{"compound": "InGaAl2Sb4", "space_group": "Pm", "method": "PBEsol", "incompressibility [GPa]": 50}
{"compound": "gallium(II) sulfide", "system": "free-standing 2D crystal", "method": "PBEsol", "calculated maximum bandgap in the neighbourhood of the Fermi energy [eV]": 2.468, "calculated HOMO-LUMO gap [eV]": 2.468}
{"compound": "HfNbSe4", "space_group": "P2/m, #10", "system": "free-standing 2D crystal, 2 layers", "method": "r2SCAN", "remark": "doubtful", "D(E) averaged from about 0.2 eV below to about 0.2 eV above EF [states/eV per atom]": 0.419}
{"compound": "gallium", "space_group": "Cmce, #64", "system": "mercury on a lattice site, 1 in 32", "method": "WC", "D(E) averaged from about 0.4 eV below to about 0.4 eV above EF [states/eV per atom]": 0.253}
{"compound": "Te5Se3", "space_group": "I4/mmm, #139", "method": "PBEsol", "D(E) averaged from about 0.4 eV below to about 0.4 eV above EF [states/eV per atom]": 0.586, "maximum zone-centre phonon frequency ω_max of the modelled cell [cm^-1]": 154.7}
{"compound": "CoFe (010) surface", "space_group": "P21/m, #11", "system": "16.0 Å film", "method": "PBEsol", "remark": "doubtful: it includes the strain energy of another functional's geometry", "surface energy per unit area [J m-2]": 2.91}
{"compound": "NbMo2WSe8", "space_group": "Pmm2, #25", "method": "GFN1-xTB (tight binding)", "D(E) averaged from about 0.4 eV below to about 0.4 eV above EF [states/eV per atom]": 0.386, "alloy formation enthalpy from the Pmm2 parent compounds NbW3Se8 and NbMo3Se8 [meV/atom]": -9.203}
{"compound": "Ba2TaSnO6", "space_group": "Fm-3m, #225", "method": "SevenNet-0 (machine-learned potential)", "enthalpy of formation [eV per atom]": -2.60}
{"compound": "GeSc2TiO6", "space_group": "R3, #146", "method": "LDA", "atomic volume [A^3/atom]": 11.4}
{"compound": "Ba3Cd2Sb4", "space_group": "C2/m, #12", "method": "PBE", "atomic volume [A^3/atom]": 36.0, "experiment": "volume = 34.31 Å³/atom (120 K, diffraction)"}
{"compound": "VMoC", "space_group": "Cm, #8", "system": "under +1% of biaxial strain in the (11-20) plane", "method": "LDA", "D(E) averaged from about 0.4 eV below to about 0.4 eV above EF [states/eV per atom]": 0.518}
{"compound": "Hf5TiC6 (100) surface", "space_group": "C2/m, #12", "system": "14.5 Å film", "method": "PBEsol", "work function [eV]": 3.64}
{"compound": "NbWO4", "space_group": "P-6m2", "system": "neutral O vacancy (next to 3 Nb), 24-atom cell", "method": "BLYP", "remark": "doubtful", "D(E) averaged from about 0.4 eV below to about 0.4 eV above EF [states/eV per atom]": 0.328}
{"compound": "Ta2Se", "space_group": "P4/nmm", "system": "Te substituting for Se, 1 in 8", "method": "PBE+D3(BJ)", "D(E) averaged from about 0.4 eV below to about 0.4 eV above EF [states/eV per atom]": 0.542}
{"compound": "Pt", "space_group": "Fm-3m", "system": "(001) surface, 13.9 Å film", "method": "WC", "D(E) averaged from about 0.2 eV below to about 0.2 eV above EF [states/eV per atom]": 1.973}
{"compound": "GeSi9", "space_group": "R3m", "system": "P substituting for Si (site 9 of 9), 1 in 36", "method": "LDA", "a [angstrom]": 3.841, "lattice parameter c [angstrom]": 46.63, "doped-site bond distance d_avg, averaged over the 4 nearest neighbours [angstrom]": 2.334, "relative variation of the volume per atom [%]": -0.645}